Calculated properties

1. Mg3Sc2Os in P4/mmm: hybrid DFT (HSE06) bulk modulus 59 GPa
2. Ag9Cu in P4/mmm: DFT-PBEsol bulk modulus 123 GPa
3. Zr3MoPd2Si3 in Amm2: DFT-PBEsol bulk modulus 180 GPa
4. BaAu in P63/mmc: SG4 bulk modulus 39 GPa
5. KAlF2Cl2 in P4/mmm: DFT-PBEsol bulk modulus 56 GPa
6. Zr2Sn in Cmmm: hybrid DFT (HSE06) bulk modulus 109 GPa
7. PtCuZn4 in C2/m: PET-OMat-S (machine-learned potential) bulk modulus 116 GPa
8. YLu3Zn2In2 in P-4m2: DFT (r2SCAN) bulk modulus 69 GPa
9. RbAlSi in P63/mmc: DFT (LDA) bulk modulus 36 GPa
10. chromium disilicide in P4/mmm: PET-OMat-S (machine-learned potential) (remark: not the ground state) bulk modulus 142 GPa; vs measured: CrSi2 (P6222): bulk modulus = 172 GPa (single crystal)
11. Pd3NiSi2 in P-4m2: PET-OMat-S (machine-learned potential) bulk modulus 157 GPa
12. VWTiRu in F-43m: PET-OMAD-S (machine-learned potential) bulk modulus 225 GPa
13. Cr2MoRu in R-3m: MACE-MPA-0 (machine-learned potential) bulk modulus 237 GPa
14. Ti3W3Al2C4 in P3m1: DFT-PBEsol bulk modulus 226 GPa
15. In3Al5P6Sb2 in R3m: DFT-PBEsol bulk modulus 67 GPa
16. RhTeS2 in C2/m: PET-OMat-S (machine-learned potential) bulk modulus 85 GPa
17. In5Sb3As2 in C2: DFT-PBEsol bulk modulus 47 GPa
18. Y2Ni3P4 in P-4m2: DFT-PBEsol bulk modulus 148 GPa
19. LuBiV2O8 in I-4m2: DFT (LDA) bulk modulus 146 GPa
20. Ca2HfZrGe2O10 in P-1: SevenNet-0 (machine-learned potential) bulk modulus 94 GPa
21. Sr4BeCdP2As2 in Pm: MACE-MPA-0 (machine-learned potential) bulk modulus 33 GPa
22. SrPtAs2 in P2/m: HISS bulk modulus 66 GPa
23. In5GaAs3PSb2 in P1: MACE-MPA-0+D3(BJ) (machine-learned potential) bulk modulus 56 GPa
24. Cu2AgAlS4 in I-42m: PET-OMAD-S (machine-learned potential) bulk modulus 82 GPa
25. CdZn2Se2Te in Cmc21: Stillinger-Weber (force field) bulk modulus 62 GPa
26. SrCa4CdS6 in C2/m: DFT-PBEsol bulk modulus 62 GPa
27. In5Al2As4Bi3 in R3m: SevenNet-l3i5 (machine-learned potential) bulk modulus 41 GPa
28. ZrPd4Pt4 in Cm: EAM (force field) bulk modulus 210 GPa
29. NbPd2Zn in I4/mmm: DFT (r2SCAN) bulk modulus 187 GPa
30. Hg4S2SeTe in I-42m: PET-MAD-S 1.6 (machine-learned potential) bulk modulus 48 GPa
31. ordered ScAs0.75Sb0.25 in Cmmm: DFT-PBEsol bulk modulus 87 GPa
32. barium thioaluminate in I422: PBEsol+SOC bulk modulus 36 GPa